In the lab, In0.25Ga0.75N (alloy, wurtzite, P63mc) shows a band gap of 2.71 eV (film, spectroscopic ellipsometry). r2SCAN gives Ga3InN4 (P-4m2) a calculated band gap of 1.24 eV.
r2SCAN+rVV10 predicts that Pd7Fe2 (Fmmm) has a calculated band gap of 0.00 eV.
PBEsol gives Tl2MgSiSe4 (I-42m) (on the lattice of MgTl2SiTe4) a calculated band gap of 0.85 eV.
TASK gives AlGa3BN5 (R3m) a calculated band gap of 3.49 eV.
HSE06 predicts that Ga2Al3InN6 (Cm) (-3% biaxial strain in the (001) plane) has a calculated band gap of 3.89 eV.
SCAN+rVV10 gives RhCdTlCl6 (P312) (-0.5% biaxial strain in the (10-10) plane) a calculated band gap of 2.02 eV.
r2SCAN gives In2MgGeO6 (R-3) (on the lattice of MgLa2GeO6) a calculated band gap of 2.12 eV.
Measurements on AgAlSe2 (chalcopyrite, I-42d) find a band gap of 2.55 eV. mBJ predicts that silver aluminium selenide (AgAlSe2) (R-3m) has a calculated band gap of 1.89 eV.
HSEsol predicts that IrPTe (Pmn2_1) has a calculated band gap of 0.91 eV.
HSE06 predicts that CuAuRhY (Pmmm) (on the lattice of YRhAuAg) has a calculated band gap of 0.00 eV.
evGW@r2SCAN predicts that Sr6S5Te (C2/m) (on the lattice of Ba6S5Te) has a calculated band gap of 4.33 eV.
HSE06 predicts that NiPtRu2 (P4mm) has a calculated band gap of 0.00 eV.
HLE17 gives WSnO5 (Cm) a calculated band gap of 0.75 eV.
HSE06 gives Al6Co4NbTa (I4/mmm) (+1% biaxial strain in the (100) plane) a calculated band gap of 0.00 eV.
PBEsol predicts that Ag3Au (I4/mmm) (-2% biaxial strain in the (001) plane) has a calculated band gap of 0.00 eV.
In experiments on unstrained Ru2SrO6 (P-31m), the band gap is 0.4 eV (single crystal, 10 K, Ru L3 RIXS). HSE06 gives Ru2SrO6 (P-31m) (+2.25% shear strain between [1-100] and [0001]) (remark: doubtful: the cell isn't fully relaxed) a calculated band gap of 0.00 eV.
In experiments on TiAl (P4/mmm), the band gap is 0 eV (metallic, no gap). AM05 predicts that titanium aluminide (TiAl) (Pnma) has a calculated band gap of 0.00 eV.
When unstrained BeO (P63mc) is measured, the band gap is 10.4 eV. r2SCAN gives wurtzite beryllium oxide (+0.75% biaxial strain in the (11-20) plane) a calculated band gap of 8.39 eV.
Measurements on WS2 (R3m) find an optical gap of 2.07 eV (3R). r2SCAN+D3(BJ) gives rhombohedral tungsten disulfide a calculated band gap of 1.15 eV.
PBEsol+D3(BJ)-ATM gives Rb4TeSe (P4/mmm) a calculated band gap of 1.90 eV.
TM gives ZnMg2O3 (I4/mmm) (+0.8% uniaxial strain along [001]) a calculated band gap of 2.38 eV.
HSE06 gives InBAl2Sb4 (I-4) a calculated band gap of 1.09 eV.
HSE06 predicts that Ti2NiAu (P4mm) (+2.4% biaxial strain in the (100) plane) has a calculated band gap of 0.00 eV.
HISS+SOC gives AlGa4Sb4As (I-4m2) a calculated band gap of 0.99 eV.
WC predicts that ZnMg4O5 (I4/m) has a calculated band gap of 3.29 eV.
Experiment gives CuAlSe2 (chalcopyrite, I-42d) a band gap of 2.67 eV (298 K). RS-DDH gives copper aluminum diselenide (CuAlSe2) (P4_2/m) a calculated band gap of 3.98 eV.
HSE12s predicts that AlAu5Hf (P4/mmm) (on the lattice of HfPt5Al) has a calculated band gap of 0.00 eV.
HISS gives CuC2N2Se2 (P-1) a calculated band gap of 1.75 eV.
HSE06 predicts that MgHgCd2Se4 (Pmm2) has a calculated band gap of 1.38 eV.
LDA (VWN) predicts that BiCa4Se2I (I4/mmm) has a calculated band gap of 1.03 eV.
HSE06 gives Mg3HgO4 (P-4m2) a calculated band gap of 2.10 eV.
HSE06 gives ScGaAl2N4 (R3m) a calculated band gap of 3.91 eV.